Calculated properties

Crystal; Space group; Case; Method; Remark; Result; measured
ordered PbZr0.5Ti0.5O3; Pmm2, no. 25; starting from the Pm structure; DFT (PBE); doubtful: it includes the strain energy of another functional's geometry; E_f -2.37 eV per atom; -
TiNb3Ru4; P4/mmm; -; SevenNet-0 (machine-learned potential); -; "shear modulus (VRH average) 24.04 GPa; polycrystalline Young's modulus (Hill) 69.70 GPa; elastic modulus C11 247.8 GPa; elastic modulus C12 222.9 GPa; elastic modulus C13 219.1 GPa; elastic modulus C33 261.5 GPa"; -
ThCr2Si2-type BaPd2As2; I4/mmm, no. 139; at the lattice parameters of BaNi2As2; DFT-LDA; -; calculated band gap Eg 0.00 eV; unstrained BaPd2As2 (I4/mmm): band gap 0 eV (a metal, no gap)
ordered MoSe0.25S1.75; Cm, no. 8; biaxially strained by +2.25% in the (001) plane; HSE06@PBE; -; calculated band gap Eg 1.34 eV; -
CuPt-ordered Ga2PAs; R3m; -; GW (G0W0 from PBE); -; calculated band gap Eg 1.84 eV; Ga2PAs (alloy, F-43m): band gap 2.0 eV (300 K)
ordered W0.6Mo0.4Si2; Fmmm, no. 69; -; r2SCAN meta-GGA; -; volume per atom 13.4 A^3/atom; -
HgFeAl4Se8; F-43m; -; DFT-LDA; -; highest spin magnetic moment among all atomic sites 3.138 Bohr magnetons; -
VNb2CN2; C2/m, no. 12; at 8 gigapascals; PBE+rVV10L; -; calculated band gap Eg 0.00 eV; -
Nb2O3Se; P3m1; -; PBE+D3(BJ); -; "ρ 6.135 g/cc; mean NN distance 2.167 Å; lattice parameter along the a axis 3.059 Å; lattice parameter c 10.45 Å; average nearest-neighbor distance at the 3-coordinate O site 2.092 Å"; -
rhodium metal; -; -; DFT (PBEsol); -; elastic modulus C44 213.3 GPa; C44 184 GPa (fcc, 300 K)
W4TiN5; I4/m, no. 87; at 3 gigapascals; r2SCAN meta-GGA; -; D(E) averaged from about 0.2 eV below to about 0.2 eV above EF 0.470 states/eV per atom; -
Pd2Fe3; I4/mmm, no. 139; -; r2SCAN meta-GGA; -; magnetic moment 1.85 μB/atom; -
YIn3N4; R-3m, no. 166; -; DFT (PBEsol); -; "ρ 7.819 g/cc; mean NN distance 2.349 Å; lattice parameter along the a axis 3.350 Å; lattice parameter c 32.08 Å; average nearest-neighbor distance at the 6-coordinate In site 2.348 Å"; -
InGaAl4N6; Cm; -0.8% biaxial strain in the (100) plane; DFT (PBEsol); -; "E(ε) − E(0) 1.617 meV atom⁻¹; mean in-plane stress σ∥ (positive = tensile) -2.743 GPa"; -
Sc2LuAlO6; P-6m2, no. 187; -; MACE-MPA-0 (machine-learned potential); -; volume per atom 12.2 A^3/atom; -
manganese bromide; C2/m, no. 12; at the lattice parameters of MnCl2; DFT-LDA; -; highest spin magnetic moment among all atomic sites 4.363 Bohr magnetons; unstrained MnBr2 (trigonal, P-3m1): ordered moment 5 μB (for Mn, 1.35 K)